{"compound": "monoclinic GdC2", "space_group": "No. 15", "method": "r²SCAN", "volume [A^3/atom]": 15}
{"compound": "orthorhombic MnPtNi4", "space_group": "No. 65", "method": "GGA-PBEsol", "volume [A^3/atom]": 12}
{"compound": "monoclinic Ga2Te2ClBr", "space_group": "No. 8", "method": "HSE06+D3", "volume [A^3/atom]": 34}
{"compound": "Ba2Y2O5", "space_group": "P4/mmm", "method": "r²SCAN", "volume [A^3/atom]": 18}
{"compound": "trigonal Cu6Hf2TaAs6", "space_group": "No. 162", "system": "+1.5% (11-20) biaxial strain", "method": "optPBE-vdW", "volume [A^3/atom]": 18}
{"compound": "cubic LaOH", "space_group": "No. 216", "method": "vdW-DF3-opt1", "volume [A^3/atom]": 15}
{"compound": "monoclinic Pt5PdSe12", "space_group": "No. 12", "method": "r²SCAN+D3(BJ)", "volume [A^3/atom]": 22}
{"compound": "orthorhombic WMoRuCu", "space_group": "No. 25", "system": "pressure: 7.5 GPa", "method": "GGA-PBEsol", "volume [A^3/atom]": 14}
{"compound": "BaAgSn6", "space_group": "P4/mmm", "method": "r²SCAN", "volume [A^3/atom]": 30}
{"compound": "ZrW2HfC4", "space_group": "C2/m", "method": "BLYP", "volume [A^3/atom]": 12}
{"compound": "orthorhombic Sc4CSeS", "space_group": "No. 74", "method": "r²SCAN", "volume [A^3/atom]": 20}
{"compound": "SnCd3STe3", "space_group": "P3m1", "system": "+1.6% biaxial strain in the (11-20) plane", "method": "SevenNet-0 (machine-learned potential)", "volume [A^3/atom]": 36}
{"compound": "tetragonal IrAlO4", "space_group": "No. 109", "system": "pressure: 10 GPa", "method": "GGA-PBEsol", "volume [A^3/atom]": 9}
{"compound": "Co6Ga5Al", "space_group": "Cmmm", "method": "MACE-MPA-0 (machine-learned potential)", "volume [A^3/atom]": 12}
{"compound": "tetragonal CdTaNi2", "space_group": "No. 123", "method": "r²SCAN+rVV10", "volume [A^3/atom]": 15}
{"compound": "trigonal CoAuCuBi3", "space_group": "No. 164", "system": "-0.8% (11-20) biaxial strain", "method": "GGA-PBEsol", "volume [A^3/atom]": 21}
{"compound": "Mn2Au4Pd3", "space_group": "C2/m", "method": "GGA-PBEsol", "remark": "not the ground state", "volume [A^3/atom]": 15}
{"compound": "trigonal AcRuCoO6", "space_group": "No. 149", "method": "PET-OMat-S (machine-learned potential)", "volume [A^3/atom]": 13}
{"compound": "monoclinic GeH2F2", "space_group": "No. 12", "method": "rVV10", "volume [A^3/atom]": 14}
{"compound": "triclinic C51H33Cl3O4S4", "space_group": "No. 1", "method": "HSE06+D3", "volume [A^3/atom]": 11, "experimental value": "volume 11.00 Å³/atom (150 K, diffraction)"}
{"compound": "cubic Ti6IrBi", "space_group": "No. 200", "method": "PET-OMat-S (machine-learned potential)", "volume [A^3/atom]": 17}
{"compound": "monoclinic K2ZnCl4", "space_group": "No. 12", "method": "SevenNet-0+D3(BJ) (machine-learned potential)", "volume [A^3/atom]": 25, "experimental value": "K2ZnCl4 (Pna21): volume 28.60 Å³/atom (diffraction)"}
{"compound": "trigonal Ni2Ag2In5Bi", "space_group": "No. 156", "system": "-1.5% (0001) biaxial strain", "method": "SevenNet-0 (machine-learned potential)", "volume [A^3/atom]": 22}
{"compound": "orthorhombic Y2Sc2BiS3", "space_group": "No. 65", "method": "PET-MAD-S 1.6 (machine-learned potential)", "volume [A^3/atom]": 22}